First-principles data

Ag2CuSn (#156), at 5 GPa by PBEsol → average volume per atom 16.7 Å³ per atom
NaSn2 (#139) by PBEsol → average volume per atom 26.9 Å³ per atom [lab value: NaSn2 (C2/m): volume = 28.91 Å³/atom (150 K, diffraction)]
CrN (#187) by CHGNet 0.3.0 (machine-learned potential) → average volume per atom 8.1 Å³ per atom [lab value: CrN (Fm-3m): volume = 8.92 Å³/atom (diffraction)]
Pb2ZnCl6 (#139) by PET-OMAD-S (machine-learned potential) → average volume per atom 23.2 Å³ per atom
Li3PbGaTe4 (#215) by PW91 → average volume per atom 32.0 Å³ per atom
Cd2STe (#156), uniaxially strained by +1% along [11-20] by Stillinger-Weber (force field) → average volume per atom 29.3 Å³ per atom
Ag3In4 (#139) by r2SCAN → average volume per atom 22.0 Å³ per atom
BiFeO3 (#160) by PBEsol (remark: doubtful) → average volume per atom 11.8 Å³ per atom [lab value: BiFeO3 (R3c): volume = 12.40 Å³/atom (10 K, diffraction)]
SnPtS4 (#156), -0.8% biaxial strain parallel to (0001) by PBE+D3(BJ) → average volume per atom 20.4 Å³ per atom
Ga3AsSb2 (#156) by MACE-MPA-0 (machine-learned potential) → average volume per atom 27.8 Å³ per atom
CoNiTe2 (#164), uniaxially strained by +1% along [0001] by SevenNet-l3i5 (machine-learned potential) → average volume per atom 18.1 Å³ per atom
TiSiO4 (#65), +1% biaxial strain parallel to (010) by PET-MAD-S 1.6 (machine-learned potential) → average volume per atom 9.2 Å³ per atom
InBP2 (#156), uniaxially strained by +2% along [0001] by PBEsol → average volume per atom 17.8 Å³ per atom
TiAl2 (#139) by r2SCAN+D3(BJ) → average volume per atom 15.7 Å³ per atom [lab value: TiAl2 (Cmmm): volume = 16.09 Å³/atom (diffraction)]
RuNiAl2 (#4) by SevenNet-l3i5 (machine-learned potential) → average volume per atom 13.3 Å³ per atom
HfTe2 (P-3m1) by optB88-vdW → average volume per atom 30.7 Å³ per atom
FePtNi6 (#63), -0.75% biaxial strain parallel to (010) by EAM (force field) → average volume per atom 11.0 Å³ per atom
WC-type MoC by LDA → average volume per atom 10.0 Å³ per atom
RbAgIn2Br8 (#2), at 1 GPa by PBE → average volume per atom 31.8 Å³ per atom
WMo3S8 (P-6m2), +0.75% uniaxial strain along [11-20] by PET-OMat-S+D3(BJ) (machine-learned potential) → average volume per atom 17.6 Å³ per atom
tetragonal perovskite SrRuO3 (#140), -0.75% biaxial strain parallel to (001) by PBEsol → average volume per atom 11.8 Å³ per atom [lab value: unstrained SrRuO3 (Pnma): volume = 12.08 Å³/atom (diffraction)]
RuCu (#187) by BLYP → average volume per atom 13.8 Å³ per atom
CaPbSn2O6 (#123) by r2SCAN → average volume per atom 13.3 Å³ per atom
Ta5C3 (#193) by PBEsol → average volume per atom 12.3 Å³ per atom